We ran HSE06 on high-pressure clinoenstatite (magnesium metasilicate) (under an applied pressure of 8 GPa) and found that its calculated smallest direct gap is 7.099 eV. Experiment gives MgSiO3 (enstatite, Pbca) at ambient pressure a band gap of 8.8 eV (300 K, normal-incidence specular reflectance). We ran r2SCANh on TeP2O6F2 in P-3 (+0.5% biaxial strain in the (0001) plane) and found that its calculated smallest direct gap is 4.986 eV. When ScCuS2 in P-421m is calculated with GW (G0W0@r2SCAN), the calculated smallest direct gap is 1.710 eV. When ScCuS2 (P3m1) is measured, the smallest direct gap is 2.3 eV (optical absorption). When GeSe in R-3m (+1.2% shear strain between [1-100] and [11-20]) is calculated with HSEsol (remark: doubtful: the gap is so narrow that the bands may be crossed or inverted), the calculated smallest direct gap is 0.356 eV. Experimentally, unstrained GeSe (orthorhombic layered, Pnma) has a smallest direct gap of 1.21 eV (300 K, photoreflectance).